Simulation summary

## trigonal ordered CdSe0.5Te0.5 (P-3m1)
PBE+D3(BJ) results
calculated band gap: 0.0 eV

## orthorhombic ordered Sn0.125Ge0.875 (Pmm2), (001) in-plane biaxial strain of -0.8%
rev-vdW-DF2 results
calculated band gap: 0.0 eV
experimental value: Sn0.125Ge0.875 (alloy, Fd-3m): band gap 0.46 eV (film, 295 K, photoluminescence peak)